According to GGA-PBE, a freestanding sheet of gallium sulfide (GaS) has an IP of 6.24 eV.

According to HSE, monoclinic magnesium zinc oxide (MgZn6O7) [C2/m] (keeping the CdZn6O7 lattice) has a calculated energy gap of 2.45 eV.

At the EAM (force field) level, orthorhombic Fe3PtPdNi intermetallic [Pmm2] shows a lowest optical phonon frequency at Γ (imaginary shown as negative) of 58.23 cm⁻¹.

At the rigid-ion Morse (force field) level, tetragonal ordered Mg0.5Zn0.5O [I-42d] shows an atomic volume of 11.9 Å³ per atom.

According to MACE-MPA-0 (machine-learned potential), Cd3Pb3S5Se [P3m1] has an E_f of -0.50 eV per atom.

According to PBE+D3, wurtzite GaN (ε_biax = +3% in the (0001) plane) has a relative permittivity ε_r (electronic contribution, averaged over directions) of 6.041 and a long-wavelength refractive index n_∞ averaged over polarisation directions of 2.458. When unstrained GaN (P63mc) is measured, the electronic permittivity is 5.5. When unstrained GaN (hexagonal, P63mc) is measured, the refractive index is 2.33 (at 1240 nm, at 1 eV).

According to HSE06@PBE, orthorhombic BPS4 [I222] (+3.6% (001) biaxial strain, out-of-plane dimension fixed) has a calculated energy gap of 3.24 eV. Experimentally, unstrained BPS4 (alloy, Ibam) has a band gap of 3.3 eV (UV-vis-NIR spectroscopy).

At the GGA-PBE level, rhombohedral lithium silver fluoride (Li4AgF5) [R-3m] (ε_biax = +3% in the (0001) plane) shows a calculated smallest valence-to-conduction band gap at the same k-point of 2.371 eV.

At the r2SCAN+rVV10 level, monoclinic zirconium platinum sulfide (ZrPtS4) [C2/m] shows an electron effective mass m* of 0.41 m0.

At the GGA-PBE level, orthorhombic Co5Ca4AsP4 [Cmcm] shows a net spin moment of 0.00 μB per atom.

At the LDA level, CsNSe [Amm2] shows a lowest optical phonon frequency at Γ (imaginary shown as negative) of 68.75 cm⁻¹.

According to r²SCAN, monoclinic Ag2PdSn intermetallic [Pm] has an atomic volume of 17.7 Å³ per atom.

According to r2SCAN+D4, orthorhombic ordered In0.25Ga0.25Al0.5Sb [Pmm2] (under 3 GPa pressure) has a directional harmonic mean hole mass ⟨1/m_h*⟩⁻¹ of 0.158 m0.

At the PBEsol+D3(BJ) level, a sheet of InGaSSe (+2% uniaxial strain along a shortest lattice vector, other dimensions held) (remark: doubtful) shows an E_vac − E_CBM of 4.41 eV.

According to GGA-PBEsol, rhombohedral ordered CdS0.4Se0.2Te0.4 [R3m] (ε_biax = +1% in the (0001) plane) has a unit-cell edge length a of 4.387 Å, a c-axis lattice parameter of 52.89 Å, a mass per unit volume of 5.427 g cm⁻³, an average nearest-neighbour interatomic distance of 2.629 Å, a distance from cadmium to the closest atom in its first coordination shell of 2.533 Å and a distance from Cd to its farthest first-shell neighbor of 2.813 Å.

At the SevenNet-0 (machine-learned potential) level, tetragonal ordered Hf0.25Zr0.75S2 [P-4m2] shows an atomic volume of 20.7 Å³ per atom.